Simulation summary

rhombohedral RbBe2(BO3)F2 (R-3c, no. 167) (temperature: 300) was studied in Boltzmann equation in PET-MAD, on a structure that the potential relaxed and DFT didn't, where its Tr(κL)/3 at 300 K (BTE, ML interatomic potential) equals 3.64 W/m·K, its isotopically pure mean κL at 300 K (MLIP, BTE) equals 3.68 W/m·K, its average fractional linewidth Γ/ω at T = 300 K from the phonon BTE with an ML potential equals 4.0 %, its off-diagonal share of the lattice thermal conductivity at 300 K in an MLIP-based BTE calculation equals 12 %, its 4-phonon scattering normalised by total scattering for heat-transporting modes at 300 K (phonon Boltzmann equation, MLFF) equals 13 % and its thermal-conductivity-weighted median phonon mean free path at 300 K from the BTE with a machine-learning interatomic potential equals 4.7 nm.
Within Boltzmann equation in PET-MAD, on a structure that the potential relaxed and DFT didn't, rhombohedral RbTaP2O8 (R-3, no. 148) (temperature: 300) is found to have a Tr(κL)/3 at 300 K (BTE, ML interatomic potential) of 1.41 W/m·K, a lattice thermal conductivity along the most conductive direction at 300 K from the Boltzmann transport equation with a machine-learned potential of 1.80 W/m·K, a Boltzmann-transport lattice thermal conductivity κl along the poorest-conducting direction at 300 K from a machine-learned force field of 0.63 W/m·K, a ratio of κL along the most conductive direction to that along the least conductive at 300 K (Boltzmann transport, ML interatomic potential) of 2.84, an isotopically pure mean κL at 300 K (MLIP, BTE) of 1.42 W/m·K and an average fractional linewidth Γ/ω at T = 300 K from the phonon BTE with an ML potential of 4.3 %.
Within Boltzmann equation in PET-MAD, on a structure that the potential relaxed and DFT didn't, Li2Be2AsP (P4/nmm) (temperature: 300) is found to have a Tr(κL)/3 at 300 K (BTE, ML interatomic potential) of 6.21 W/m·K, a lattice thermal conductivity along the most conductive direction at 300 K from the Boltzmann transport equation with a machine-learned potential of 7.79 W/m·K, a Boltzmann-transport lattice thermal conductivity κl along the poorest-conducting direction at 300 K from a machine-learned force field of 3.07 W/m·K, a ratio of κL along the most conductive direction to that along the least conductive at 300 K (Boltzmann transport, ML interatomic potential) of 2.54, an isotopically pure mean κL at 300 K (MLIP, BTE) of 6.27 W/m·K and an average fractional linewidth Γ/ω at T = 300 K from the phonon BTE with an ML potential of 2.9 %.
orthorhombic KCuO2 (Cmcm, no. 63) (temperature: 300) was studied in Boltzmann equation in PET-MAD, on a structure that the potential relaxed and DFT didn't, where its Tr(κL)/3 at 300 K (BTE, ML interatomic potential) equals 3.90 W/m·K, its lattice thermal conductivity along the most conductive direction at 300 K from the Boltzmann transport equation with a machine-learned potential equals 9.25 W/m·K, its Boltzmann-transport lattice thermal conductivity κl along the poorest-conducting direction at 300 K from a machine-learned force field equals 0.98 W/m·K, its ratio of κL along the most conductive direction to that along the least conductive at 300 K (Boltzmann transport, ML interatomic potential) equals 9.45, its isotopically pure mean κL at 300 K (MLIP, BTE) equals 3.96 W/m·K and its average fractional linewidth Γ/ω at T = 300 K from the phonon BTE with an ML potential equals 4.6 %.
Within Boltzmann equation in PET-MAD, on a structure that the potential relaxed and DFT didn't, orthorhombic BaScSiP3 (Cmcm, no. 63) (temperature: 300) is found to have a Tr(κL)/3 at 300 K (BTE, ML interatomic potential) of 3.81 W/m·K, a lattice thermal conductivity along the most conductive direction at 300 K from the Boltzmann transport equation with a machine-learned potential of 6.32 W/m·K, a Boltzmann-transport lattice thermal conductivity κl along the poorest-conducting direction at 300 K from a machine-learned force field of 1.95 W/m·K, a ratio of κL along the most conductive direction to that along the least conductive at 300 K (Boltzmann transport, ML interatomic potential) of 3.23, an isotopically pure mean κL at 300 K (MLIP, BTE) of 3.83 W/m·K and an average fractional linewidth Γ/ω at T = 300 K from the phonon BTE with an ML potential of 1.7 %.
Within Boltzmann equation in PET-MAD, on a structure that the potential relaxed and DFT didn't, zircon-type BiVO4 (temperature: 300) is found to have a Tr(κL)/3 at 300 K (BTE, ML interatomic potential) of 2.11 W/m·K, a lattice thermal conductivity along the most conductive direction at 300 K from the Boltzmann transport equation with a machine-learned potential of 3.18 W/m·K, a Boltzmann-transport lattice thermal conductivity κl along the poorest-conducting direction at 300 K from a machine-learned force field of 1.58 W/m·K, a ratio of κL along the most conductive direction to that along the least conductive at 300 K (Boltzmann transport, ML interatomic potential) of 2.02, an isotopically pure mean κL at 300 K (MLIP, BTE) of 2.11 W/m·K and an average fractional linewidth Γ/ω at T = 300 K from the phonon BTE with an ML potential of 6.0 %. Experiment gives BiVO4 (C2/c) a thermal conductivity of 1.74 W/(m K) (polycrystal, 96% dense, 295 K, laser flash diffusivity with DSC heat capacity).
Within Boltzmann equation in PET-MAD, on a structure that the potential relaxed and DFT didn't, tetragonal PbBeF4 (I41/a, no. 88) (temperature: 300) is found to have a Tr(κL)/3 at 300 K (BTE, ML interatomic potential) of 1.25 W/m·K, a lattice thermal conductivity along the most conductive direction at 300 K from the Boltzmann transport equation with a machine-learned potential of 1.41 W/m·K, a Boltzmann-transport lattice thermal conductivity κl along the poorest-conducting direction at 300 K from a machine-learned force field of 0.94 W/m·K, a ratio of κL along the most conductive direction to that along the least conductive at 300 K (Boltzmann transport, ML interatomic potential) of 1.51, an isotopically pure mean κL at 300 K (MLIP, BTE) of 1.25 W/m·K and an average fractional linewidth Γ/ω at T = 300 K from the phonon BTE with an ML potential of 7.8 %.
Within Boltzmann equation in PET-MAD, on a structure that the potential relaxed and DFT didn't, cubic LiBa2ReO6 (Fm-3m, no. 225) (temperature: 300) is found to have a Tr(κL)/3 at 300 K (BTE, ML interatomic potential) of 3.58 W/m·K, a lattice thermal conductivity along the most conductive direction at 300 K from the Boltzmann transport equation with a machine-learned potential of 3.58 W/m·K, a Boltzmann-transport lattice thermal conductivity κl along the poorest-conducting direction at 300 K from a machine-learned force field of 3.58 W/m·K, a ratio of κL along the most conductive direction to that along the least conductive at 300 K (Boltzmann transport, ML interatomic potential) of 1.00, an isotopically pure mean κL at 300 K (MLIP, BTE) of 3.60 W/m·K and an average fractional linewidth Γ/ω at T = 300 K from the phonon BTE with an ML potential of 3.3 %.
cubic Li3VO4 (P-43m, no. 215) (temperature: 300) was studied in Boltzmann equation in PET-OMat, on a structure that the potential relaxed and DFT didn't, where its Tr(κL)/3 at 300 K (BTE, ML interatomic potential) equals 15.22 W/m·K, its lattice thermal conductivity along the most conductive direction at 300 K from the Boltzmann transport equation with a machine-learned potential equals 15.22 W/m·K, its Boltzmann-transport lattice thermal conductivity κl along the poorest-conducting direction at 300 K from a machine-learned force field equals 15.22 W/m·K, its ratio of κL along the most conductive direction to that along the least conductive at 300 K (Boltzmann transport, ML interatomic potential) equals 1.00, its isotopically pure mean κL at 300 K (MLIP, BTE) equals 15.38 W/m·K and its average fractional linewidth Γ/ω at T = 300 K from the phonon BTE with an ML potential equals 1.5 %.
Within Boltzmann equation in PET-MAD, on a structure that the potential relaxed and DFT didn't, rhombohedral CsTaB2O6 (R-3m, no. 166) (temperature: 300) is found to have a Tr(κL)/3 at 300 K (BTE, ML interatomic potential) of 1.81 W/m·K, a lattice thermal conductivity along the most conductive direction at 300 K from the Boltzmann transport equation with a machine-learned potential of 2.46 W/m·K, a Boltzmann-transport lattice thermal conductivity κl along the poorest-conducting direction at 300 K from a machine-learned force field of 0.52 W/m·K, a ratio of κL along the most conductive direction to that along the least conductive at 300 K (Boltzmann transport, ML interatomic potential) of 4.76, an isotopically pure mean κL at 300 K (MLIP, BTE) of 1.82 W/m·K and an average fractional linewidth Γ/ω at T = 300 K from the phonon BTE with an ML potential of 6.0 %.
orthorhombic RuTe2 (temperature: 300, grain: 50) was studied in Boltzmann equation in PET-MAD, on a structure that the potential relaxed and DFT didn't, where its Tr(κL)/3 at 300 K (BTE, ML interatomic potential) equals 19.21 W/m·K, its lattice thermal conductivity along the most conductive direction at 300 K from the Boltzmann transport equation with a machine-learned potential equals 21.79 W/m·K, its Boltzmann-transport lattice thermal conductivity κl along the poorest-conducting direction at 300 K from a machine-learned force field equals 17.76 W/m·K, its ratio of κL along the most conductive direction to that along the least conductive at 300 K (Boltzmann transport, ML interatomic potential) equals 1.23, its isotopically pure mean κL at 300 K (MLIP, BTE) equals 21.44 W/m·K and its average fractional linewidth Γ/ω at T = 300 K from the phonon BTE with an ML potential equals 0.3 %.
Within Boltzmann equation in PET-MAD, on a structure that the potential relaxed and DFT didn't, monoclinic La2CdSe2Br4 (C2/m, no. 12) (temperature: 300) is found to have a Tr(κL)/3 at 300 K (BTE, ML interatomic potential) of 1.24 W/m·K, a lattice thermal conductivity along the most conductive direction at 300 K from the Boltzmann transport equation with a machine-learned potential of 1.66 W/m·K, a Boltzmann-transport lattice thermal conductivity κl along the poorest-conducting direction at 300 K from a machine-learned force field of 0.88 W/m·K, a ratio of κL along the most conductive direction to that along the least conductive at 300 K (Boltzmann transport, ML interatomic potential) of 1.89, an isotopically pure mean κL at 300 K (MLIP, BTE) of 1.25 W/m·K and an average fractional linewidth Γ/ω at T = 300 K from the phonon BTE with an ML potential of 3.1 %.
Within Boltzmann equation in PET-OMat, on a structure that the potential relaxed and DFT didn't, cubic TaRuAs (F-43m, no. 216) (temperature: 300) is found to have a Tr(κL)/3 at 300 K (BTE, ML interatomic potential) of 19.25 W/m·K, a lattice thermal conductivity along the most conductive direction at 300 K from the Boltzmann transport equation with a machine-learned potential of 19.25 W/m·K, a Boltzmann-transport lattice thermal conductivity κl along the poorest-conducting direction at 300 K from a machine-learned force field of 19.25 W/m·K, a ratio of κL along the most conductive direction to that along the least conductive at 300 K (Boltzmann transport, ML interatomic potential) of 1.00, an isotopically pure mean κL at 300 K (MLIP, BTE) of 19.45 W/m·K and an average fractional linewidth Γ/ω at T = 300 K from the phonon BTE with an ML potential of 0.5 %.
tetragonal Li2Pd2O3 (P42/nmc, no. 137) (temperature: 300) was studied in Boltzmann equation in PET-MAD, on a structure that the potential relaxed and DFT didn't, where its Tr(κL)/3 at 300 K (BTE, ML interatomic potential) equals 6.22 W/m·K, its lattice thermal conductivity along the most conductive direction at 300 K from the Boltzmann transport equation with a machine-learned potential equals 6.82 W/m·K, its Boltzmann-transport lattice thermal conductivity κl along the poorest-conducting direction at 300 K from a machine-learned force field equals 5.03 W/m·K, its ratio of κL along the most conductive direction to that along the least conductive at 300 K (Boltzmann transport, ML interatomic potential) equals 1.36, its isotopically pure mean κL at 300 K (MLIP, BTE) equals 6.32 W/m·K and its average fractional linewidth Γ/ω at T = 300 K from the phonon BTE with an ML potential equals 6.2 %.
GeSi (F-43m) (temperature: 300) was studied in Boltzmann equation in PET-OMAD (on a structure that the potential relaxed and DFT didn't), where its Tr(κL)/3 at 300 K (BTE, ML interatomic potential) equals 106.6 W/m·K, its lattice thermal conductivity along the most conductive direction at 300 K from the Boltzmann transport equation with a machine-learned potential equals 106.6 W/m·K, its Boltzmann-transport lattice thermal conductivity κl along the poorest-conducting direction at 300 K from a machine-learned force field equals 106.6 W/m·K, its ratio of κL along the most conductive direction to that along the least conductive at 300 K (Boltzmann transport, ML interatomic potential) equals 1.00, its isotopically pure mean κL at 300 K (MLIP, BTE) equals 144.8 W/m·K and its average fractional linewidth Γ/ω at T = 300 K from the phonon BTE with an ML potential equals 0.2 %.
Within Boltzmann equation in PET-OMat, on a structure that the potential relaxed and DFT didn't, double perovskite Ba2MgUO6 (temperature: 300) is found to have a Tr(κL)/3 at 300 K (BTE, ML interatomic potential) of 3.39 W/m·K, a lattice thermal conductivity along the most conductive direction at 300 K from the Boltzmann transport equation with a machine-learned potential of 3.39 W/m·K, a Boltzmann-transport lattice thermal conductivity κl along the poorest-conducting direction at 300 K from a machine-learned force field of 3.39 W/m·K, a ratio of κL along the most conductive direction to that along the least conductive at 300 K (Boltzmann transport, ML interatomic potential) of 1.00, an isotopically pure mean κL at 300 K (MLIP, BTE) of 3.41 W/m·K and an average fractional linewidth Γ/ω at T = 300 K from the phonon BTE with an ML potential of 3.4 %.
Within Boltzmann equation in PET-OMAD (on a structure that the potential relaxed and DFT didn't), chalcopyrite BeSiAs2 (I-42d, no. 122) (temperature: 300) is found to have a Tr(κL)/3 at 300 K (BTE, ML interatomic potential) of 100.1 W/m·K, a lattice thermal conductivity along the most conductive direction at 300 K from the Boltzmann transport equation with a machine-learned potential of 100.4 W/m·K, a Boltzmann-transport lattice thermal conductivity κl along the poorest-conducting direction at 300 K from a machine-learned force field of 99.9 W/m·K, a ratio of κL along the most conductive direction to that along the least conductive at 300 K (Boltzmann transport, ML interatomic potential) of 1.00, an isotopically pure mean κL at 300 K (MLIP, BTE) of 100.8 W/m·K and an average fractional linewidth Γ/ω at T = 300 K from the phonon BTE with an ML potential of 0.2 %.
Within Boltzmann equation in PET-MAD, on a structure that the potential relaxed and DFT didn't, tetragonal CaB2S4 (I422, no. 97) (temperature: 300) is found to have a Tr(κL)/3 at 300 K (BTE, ML interatomic potential) of 8.56 W/m·K, a lattice thermal conductivity along the most conductive direction at 300 K from the Boltzmann transport equation with a machine-learned potential of 19.17 W/m·K, a Boltzmann-transport lattice thermal conductivity κl along the poorest-conducting direction at 300 K from a machine-learned force field of 3.26 W/m·K, a ratio of κL along the most conductive direction to that along the least conductive at 300 K (Boltzmann transport, ML interatomic potential) of 5.88, an isotopically pure mean κL at 300 K (MLIP, BTE) of 9.00 W/m·K and an average fractional linewidth Γ/ω at T = 300 K from the phonon BTE with an ML potential of 1.3 %.
Within Boltzmann equation in PET-MAD, on a structure that the potential relaxed and DFT didn't, BaTeS3 (Pnma) (temperature: 300) is found to have a Tr(κL)/3 at 300 K (BTE, ML interatomic potential) of 0.54 W/m·K, a lattice thermal conductivity along the most conductive direction at 300 K from the Boltzmann transport equation with a machine-learned potential of 0.57 W/m·K, a Boltzmann-transport lattice thermal conductivity κl along the poorest-conducting direction at 300 K from a machine-learned force field of 0.52 W/m·K, a ratio of κL along the most conductive direction to that along the least conductive at 300 K (Boltzmann transport, ML interatomic potential) of 1.09, an isotopically pure mean κL at 300 K (MLIP, BTE) of 0.55 W/m·K and an average fractional linewidth Γ/ω at T = 300 K from the phonon BTE with an ML potential of 7.9 %.
inverse perovskite Ba3SiO (temperature: 300) was studied in Boltzmann equation in PET-MAD, on a structure that the potential relaxed and DFT didn't, where its Tr(κL)/3 at 300 K (BTE, ML interatomic potential) equals 1.29 W/m·K, its lattice thermal conductivity along the most conductive direction at 300 K from the Boltzmann transport equation with a machine-learned potential equals 1.45 W/m·K, its Boltzmann-transport lattice thermal conductivity κl along the poorest-conducting direction at 300 K from a machine-learned force field equals 1.20 W/m·K, its ratio of κL along the most conductive direction to that along the least conductive at 300 K (Boltzmann transport, ML interatomic potential) equals 1.21, its isotopically pure mean κL at 300 K (MLIP, BTE) equals 1.29 W/m·K and its average fractional linewidth Γ/ω at T = 300 K from the phonon BTE with an ML potential equals 5.1 %. In the lab, it shows a thermal conductivity of 1 W/(m K) (polycrystal, 87% dense, 300 K, less the electrons' part, laser flash).
Within Boltzmann equation in PET-MAD, on a structure that the potential relaxed and DFT didn't, orthorhombic Ba3PbS (Pnma, no. 62) (temperature: 300) is found to have a Tr(κL)/3 at 300 K (BTE, ML interatomic potential) of 0.68 W/m·K, a lattice thermal conductivity along the most conductive direction at 300 K from the Boltzmann transport equation with a machine-learned potential of 0.80 W/m·K, a Boltzmann-transport lattice thermal conductivity κl along the poorest-conducting direction at 300 K from a machine-learned force field of 0.58 W/m·K, a ratio of κL along the most conductive direction to that along the least conductive at 300 K (Boltzmann transport, ML interatomic potential) of 1.39, an isotopically pure mean κL at 300 K (MLIP, BTE) of 0.69 W/m·K and an average fractional linewidth Γ/ω at T = 300 K from the phonon BTE with an ML potential of 2.2 %.
Within Boltzmann equation in PET-MAD, on a structure that the potential relaxed and DFT didn't, trigonal MgPdS2Cl2 (P-3m1, no. 164) (temperature: 300) is found to have a Tr(κL)/3 at 300 K (BTE, ML interatomic potential) of 26.47 W/m·K, a lattice thermal conductivity along the most conductive direction at 300 K from the Boltzmann transport equation with a machine-learned potential of 39.65 W/m·K, a Boltzmann-transport lattice thermal conductivity κl along the poorest-conducting direction at 300 K from a machine-learned force field of 0.13 W/m·K, a ratio of κL along the most conductive direction to that along the least conductive at 300 K (Boltzmann transport, ML interatomic potential) of 298.48, an isotopically pure mean κL at 300 K (MLIP, BTE) of 28.23 W/m·K and an average fractional linewidth Γ/ω at T = 300 K from the phonon BTE with an ML potential of 1.3 %.
Within Boltzmann equation in PET-MAD, on a structure that the potential relaxed and DFT didn't, tetragonal CsSrBi (P4/nmm, no. 129) (temperature: 300) is found to have a Tr(κL)/3 at 300 K (BTE, ML interatomic potential) of 1.07 W/m·K, a lattice thermal conductivity along the most conductive direction at 300 K from the Boltzmann transport equation with a machine-learned potential of 1.27 W/m·K, a Boltzmann-transport lattice thermal conductivity κl along the poorest-conducting direction at 300 K from a machine-learned force field of 0.68 W/m·K, a ratio of κL along the most conductive direction to that along the least conductive at 300 K (Boltzmann transport, ML interatomic potential) of 1.87, an isotopically pure mean κL at 300 K (MLIP, BTE) of 1.08 W/m·K and an average fractional linewidth Γ/ω at T = 300 K from the phonon BTE with an ML potential of 2.0 %.
LiTaSe2 (P63/mmc) (temperature: 300) was studied in Boltzmann equation in PET-MAD (on a structure that the potential relaxed and DFT didn't), where its Tr(κL)/3 at 300 K (BTE, ML interatomic potential) equals 8.30 W/m·K, its lattice thermal conductivity along the most conductive direction at 300 K from the Boltzmann transport equation with a machine-learned potential equals 10.80 W/m·K, its Boltzmann-transport lattice thermal conductivity κl along the poorest-conducting direction at 300 K from a machine-learned force field equals 3.40 W/m·K, its ratio of κL along the most conductive direction to that along the least conductive at 300 K (Boltzmann transport, ML interatomic potential) equals 3.16, its isotopically pure mean κL at 300 K (MLIP, BTE) equals 8.60 W/m·K and its average fractional linewidth Γ/ω at T = 300 K from the phonon BTE with an ML potential equals 2.3 %.
Within Boltzmann equation in PET-MAD (on a structure that the potential relaxed and DFT didn't), NaCaBi (Pnma) (temperature: 300) is found to have a Tr(κL)/3 at 300 K (BTE, ML interatomic potential) of 1.70 W/m·K, a lattice thermal conductivity along the most conductive direction at 300 K from the Boltzmann transport equation with a machine-learned potential of 1.90 W/m·K, a Boltzmann-transport lattice thermal conductivity κl along the poorest-conducting direction at 300 K from a machine-learned force field of 1.60 W/m·K, a ratio of κL along the most conductive direction to that along the least conductive at 300 K (Boltzmann transport, ML interatomic potential) of 1.16, an isotopically pure mean κL at 300 K (MLIP, BTE) of 1.70 W/m·K and an average fractional linewidth Γ/ω at T = 300 K from the phonon BTE with an ML potential of 2.4 %.
orthorhombic AgCu2PSe4 (Pmn21, no. 31) (temperature: 300) was studied in Boltzmann equation in PET-MAD, on a structure that the potential relaxed and DFT didn't, where its Tr(κL)/3 at 300 K (BTE, ML interatomic potential) equals 0.59 W/m·K, its lattice thermal conductivity along the most conductive direction at 300 K from the Boltzmann transport equation with a machine-learned potential equals 0.64 W/m·K, its Boltzmann-transport lattice thermal conductivity κl along the poorest-conducting direction at 300 K from a machine-learned force field equals 0.53 W/m·K, its ratio of κL along the most conductive direction to that along the least conductive at 300 K (Boltzmann transport, ML interatomic potential) equals 1.22, its isotopically pure mean κL at 300 K (MLIP, BTE) equals 0.59 W/m·K and its average fractional linewidth Γ/ω at T = 300 K from the phonon BTE with an ML potential equals 6.9 %.
RbYRh4O8 (P-1) (temperature: 300) was studied in Boltzmann equation in PET-MAD, on a structure that the potential relaxed and DFT didn't, where its Tr(κL)/3 at 300 K (BTE, ML interatomic potential) equals 7.05 W/m·K, its lattice thermal conductivity along the most conductive direction at 300 K from the Boltzmann transport equation with a machine-learned potential equals 11.34 W/m·K, its Boltzmann-transport lattice thermal conductivity κl along the poorest-conducting direction at 300 K from a machine-learned force field equals 1.28 W/m·K, its ratio of κL along the most conductive direction to that along the least conductive at 300 K (Boltzmann transport, ML interatomic potential) equals 8.86, its isotopically pure mean κL at 300 K (MLIP, BTE) equals 7.07 W/m·K and its average fractional linewidth Γ/ω at T = 300 K from the phonon BTE with an ML potential equals 0.9 %.
Within Boltzmann equation in PET-MAD (on a structure that the potential relaxed and DFT didn't), FeTeS (P213) (temperature: 300, grain: 50) is found to have a Tr(κL)/3 at 300 K (BTE, ML interatomic potential) of 10.30 W/m·K, a lattice thermal conductivity along the most conductive direction at 300 K from the Boltzmann transport equation with a machine-learned potential of 10.30 W/m·K, a Boltzmann-transport lattice thermal conductivity κl along the poorest-conducting direction at 300 K from a machine-learned force field of 10.3 W/m·K, a ratio of κL along the most conductive direction to that along the least conductive at 300 K (Boltzmann transport, ML interatomic potential) of 1.00, an isotopically pure mean κL at 300 K (MLIP, BTE) of 10.60 W/m·K and an average fractional linewidth Γ/ω at T = 300 K from the phonon BTE with an ML potential of 0.5 %.
RbInC2O6 (R-3c) (temperature: 300) was studied in Boltzmann equation in PET-MAD, on a structure that the potential relaxed and DFT didn't, where its Tr(κL)/3 at 300 K (BTE, ML interatomic potential) equals 1.41 W/m·K, its isotopically pure mean κL at 300 K (MLIP, BTE) equals 1.42 W/m·K, its average fractional linewidth Γ/ω at T = 300 K from the phonon BTE with an ML potential equals 4.5 %, its off-diagonal share of the lattice thermal conductivity at 300 K in an MLIP-based BTE calculation equals 24 %, its 4-phonon scattering normalised by total scattering for heat-transporting modes at 300 K (phonon Boltzmann equation, MLFF) equals 23 % and its thermal-conductivity-weighted median phonon mean free path at 300 K from the BTE with a machine-learning interatomic potential equals 9.5 nm.
Within Boltzmann equation in PET-MAD, on a structure that the potential relaxed and DFT didn't, monoclinic NaAg(IO3)2 (P21/c, no. 14) (temperature: 300) is found to have a Tr(κL)/3 at 300 K (BTE, ML interatomic potential) of 0.91 W/m·K, a lattice thermal conductivity along the most conductive direction at 300 K from the Boltzmann transport equation with a machine-learned potential of 1.16 W/m·K, a Boltzmann-transport lattice thermal conductivity κl along the poorest-conducting direction at 300 K from a machine-learned force field of 0.67 W/m·K, a ratio of κL along the most conductive direction to that along the least conductive at 300 K (Boltzmann transport, ML interatomic potential) of 1.73, an isotopically pure mean κL at 300 K (MLIP, BTE) of 0.91 W/m·K and an average fractional linewidth Γ/ω at T = 300 K from the phonon BTE with an ML potential of 7.4 %.
calcite-type ScBO3 (temperature: 300) was studied in Boltzmann equation in PET-MAD, on a structure that the potential relaxed and DFT didn't, where its Tr(κL)/3 at 300 K (BTE, ML interatomic potential) equals 16.36 W/m·K, its lattice thermal conductivity along the most conductive direction at 300 K from the Boltzmann transport equation with a machine-learned potential equals 16.98 W/m·K, its Boltzmann-transport lattice thermal conductivity κl along the poorest-conducting direction at 300 K from a machine-learned force field equals 16.05 W/m·K, its ratio of κL along the most conductive direction to that along the least conductive at 300 K (Boltzmann transport, ML interatomic potential) equals 1.06, its isotopically pure mean κL at 300 K (MLIP, BTE) equals 16.51 W/m·K and its average fractional linewidth Γ/ω at T = 300 K from the phonon BTE with an ML potential equals 1.2 %. Measurements on it find a thermal conductivity of 23 W/(m K) (along c, 300 K, absolute steady-state longitudinal heat flow).
Within Boltzmann equation in PET-MAD, on a structure that the potential relaxed and DFT didn't, monoclinic Li2CaMgCl6 (C2/c, no. 15) (temperature: 300) is found to have a Tr(κL)/3 at 300 K (BTE, ML interatomic potential) of 0.92 W/m·K, a lattice thermal conductivity along the most conductive direction at 300 K from the Boltzmann transport equation with a machine-learned potential of 1.28 W/m·K, a Boltzmann-transport lattice thermal conductivity κl along the poorest-conducting direction at 300 K from a machine-learned force field of 0.63 W/m·K, a ratio of κL along the most conductive direction to that along the least conductive at 300 K (Boltzmann transport, ML interatomic potential) of 2.05, an isotopically pure mean κL at 300 K (MLIP, BTE) of 0.93 W/m·K and an average fractional linewidth Γ/ω at T = 300 K from the phonon BTE with an ML potential of 5.6 %.